First-principles data

Experimentally, KAsF6 (R-3) has a volume of 14.17 Å³/atom (291 K, diffraction). When KAsF6 (C2/m) is calculated with hybrid DFT (HSE06), the volume is 16.3 Å³/atom.

When Si3CSn2 (Cm) is calculated with r2SCAN+SOC, the volume is 20.3 Å³/atom.

We ran r2SCAN+D3(BJ)-ATM on Ti3B3N (Cmcm) and found that its volume is 9.3 Å³/atom.

We ran DFT (r2SCAN) on ZnHfO3 (R-3) and found that its volume is 11.5 Å³/atom.